Zr3S2Se4 [P-3m1], +2% biaxial strain in the (0001) plane, other dimensions held | HSE06+D3(BJ) | calculated minimum direct band gap 1.388 eV | E(ε) − E(0) 8.946 meV atom⁻¹ | average of the two in-plane principal stresses (tension taken as positive) 2.994 GPa
KCaCO$_{3}$F [P$\bar{6}$m2] | AM05 | calculated minimum direct band gap 4.510 eV
PbPdPt2O6 [Cmmm] | hybrid DFT (HSE06) (remark: doubtful) | calculated minimum direct band gap 0.544 eV
W$_{2}$SnS$_{3}$Se$_{3}$ [Cm] | DD-RSH-CAM+SOC | calculated minimum direct band gap 0.682 eV
ScAl2CNO [R-3m], +1.5% uniaxial strain along [11-20] | hybrid DFT (HSE06) | calculated minimum direct band gap 1.964 eV | E(ε) − E(0) 2.617 meV atom⁻¹ | uniaxial stress σ (positive in tension) 5.012 GPa
ZrSn$_{3}$S$_{8}$ [R$\bar{3}$m] | DD-r2SCANH | calculated minimum direct band gap 1.895 eV
ordered AlP$_{0.5}$Sb$_{0.5}$ [P$\bar{4}$m2] | optPBE-vdW | calculated minimum direct band gap 0.716 eV
ordered Ga$_{0.25}$Al$_{0.75}$N [P$\bar{4}$3m], (001) biaxial strain, ε = +0.75% | GW (G0W0 from r2SCAN) | calculated minimum direct band gap 4.928 eV [lab value: Ga0.25Al0.75N (alloy, wurtzite, P63mc): band gap = 5.25 eV (film, 300 K, deep-UV photoluminescence)]